Simulation summary

| Crystal | Symmetry | Case | Theory | Calculated smallest direct gap [eV] | measured |
|---|---|---|---|---|---|
| Ga2 Se1 Te2 | Imm2 | +2.25% strain along the [100] axis, no transverse cell relaxation | M06 | 2.430 | unstrained Ga2 Se1 Te2 (defect zincblende, vacancies without long-range order, F-43m): band gap = 1.27 eV (optical transmission and reflectance) |